Calculated properties

Compound & Symmetry & System & Method & Calculated band gap [eV] & expt. \\
\hline
A15 Mo3Al & - & (111) plane strained biaxially by +1.5% & DFT (PBEsol) & 0.00 & unstrained Mo3Al (Pm-3n): band gap = 0 eV (a metal, no gap) \\
IrPt5 & No. 12 & under an applied pressure of 12 GPa & OFR2 & 0.00 & - \\
Y3GaAl3P7 & No. 160 & lattice parameters set to In3GaAl3P7 values & HSE06 hybrid DFT & 1.79 & - \\
indium monoxide & No. 92 & - & r²SCAN+D3(BJ) & 2.82 & - \\
ZrNi8 & No. 139 & FM & TASK & 0.00 & - \\
MgCd2Zn4Te7 & No. 160 & under an applied pressure of 2 GPa & DFT-LDA & 0.90 & - \\
C7H4Cl2O & No. 4 & under an applied pressure of 2 GPa & HSE06+D3(BJ) & 3.37 & - \\
ordered Hf0.5Zr0.5OSe & No. 25 & under an applied pressure of 8 GPa & rSCAN & 1.11 & - \\
CH7P7O4 & No. 7 & - & HSEsol & 1.96 & - \\
Ta3MoW2C3 & No. 156 & - & HSE06 hybrid DFT & 0.00 & - \\
1T-SiTe2 & P-3m1 & +1.2% uniaxial strain along [1-100] & HSE06+D3(BJ) & 0.00 & - \\
ordered Ba0.25Sr0.75O2 & No. 25 & [001]–[100] shear strain: +3.38% & DFT (PBEsol) & 2.41 & - \\